crystal; space group; method; result; observed
Ta4AlC3; P63/mmc; vdW-DF2; "isotropic shear modulus 132 GPa; isotropic Young's modulus 327 GPa; isotropic Poisson's ratio 0.241; elastic constant C11 385 GPa; elastic constant C12 132 GPa; elastic constant C13 133 GPa"; shear modulus 132 GPa, Young's modulus 324 GPa (β, 413 MAX phase), Poisson's ratio 0.23 (β)
orthorhombic OsB₂; -; PBEsol; "isotropic shear modulus 173 GPa; isotropic Young's modulus 441 GPa; isotropic Poisson's ratio 0.277; elastic constant C11 566 GPa; elastic constant C12 190 GPa; elastic constant C13 133 GPa"; Young's modulus 410 GPa (polycrystal, nanoindentation)
TiOCl; Pmmn; r2SCAN+U+rVV10; "isotropic shear modulus 28.3 GPa; isotropic Young's modulus 69.6 GPa; isotropic Poisson's ratio 0.227; elastic constant C11 106 GPa; elastic constant C12 34.9 GPa; elastic constant C13 18.7 GPa"; -
filled skutterudite PrFe₄P₁₂; -; LAK; "isotropic shear modulus 127 GPa; isotropic Young's modulus 293 GPa; isotropic Poisson's ratio 0.153; elastic constant C11 316 GPa; elastic constant C12 53.3 GPa; elastic constant C13 53.3 GPa"; -
B32 LiIn; -; r2SCAN+D4; "isotropic shear modulus 20.7 GPa; isotropic Young's modulus 53.1 GPa; isotropic Poisson's ratio 0.283; elastic constant C11 51.1 GPa; elastic constant C12 35.6 GPa; elastic constant C13 35.6 GPa"; C11 55.89 GPa (single crystal, 293 K, ultrasonic), C12 41.69 GPa (single crystal, 293 K, ultrasonic)
LuNi₂B₂C; I4/mmm; PBEsol; "isotropic shear modulus 79.5 GPa; isotropic Young's modulus 212 GPa; isotropic Poisson's ratio 0.330; elastic constant C11 299 GPa; elastic constant C12 177 GPa; elastic constant C13 147 GPa"; C11 293.9 GPa (77 K, ultrasonic phase method), C12 163.4 GPa (77 K, ultrasonic phase method)
face-centered cubic Pt; -; r²SCAN; "isotropic shear modulus 49.9 GPa; isotropic Young's modulus 141 GPa; elastic constant C11 330 GPa; elastic constant C12 242 GPa; elastic constant C13 242 GPa; elastic constant C33 330 GPa"; shear modulus 60.9 GPa (annealed), Young's modulus 168 GPa (isotropic), C11 347 GPa (cubic, single crystal, 298 K), C12 245.8 GPa (single crystal, 300 K, inelastic X-ray scattering)
YCrO4; I41/amd; HSE06; "isotropic shear modulus 51.5 GPa; isotropic Young's modulus 137 GPa; isotropic Poisson's ratio 0.329; elastic constant C11 220 GPa; elastic constant C12 57.2 GPa; elastic constant C13 89.1 GPa"; -
SmScO₃; Pnma; rev-vdW-DF2; "isotropic shear modulus 86.0 GPa; isotropic Young's modulus 221 GPa; isotropic Poisson's ratio 0.284; elastic constant C11 301 GPa; elastic constant C12 116 GPa; elastic constant C13 128 GPa"; -
paraelectric SbSI; Pnma; MS2; "isotropic shear modulus 8.41 GPa; isotropic Young's modulus 20.9 GPa; isotropic Poisson's ratio 0.245; elastic constant C11 21.5 GPa; elastic constant C12 5.1 GPa; elastic constant C13 9.6 GPa"; -
Be₃Al₂Si₆O₁₈; P6/mcc; vdW-DF2; "isotropic shear modulus 72.6 GPa; isotropic Young's modulus 190 GPa; isotropic Poisson's ratio 0.306; elastic constant C11 282 GPa; elastic constant C12 115 GPa; elastic constant C13 106 GPa"; shear modulus 78.8 GPa (beryl, single crystal, 298 K), Poisson's ratio 0.309 (beryl, single crystal, 298 K, sample of density 2.698 g/cm3, Hill average from single-crystal elastic constants, ultrasonic pulse), C11 304.2 GPa (beryl, single crystal, 298 K), C12 128.9 GPa (hexagonal, single crystal, 298 K), C13 114.5 GPa (beryl, single crystal, 298 K)
KTP-type RbTiO(PO₄); -; rev-vdW-DF2; "isotropic shear modulus 51.9 GPa; isotropic Young's modulus 129 GPa; isotropic Poisson's ratio 0.246; elastic constant C11 158 GPa; elastic constant C12 41.6 GPa; elastic constant C13 46.5 GPa"; -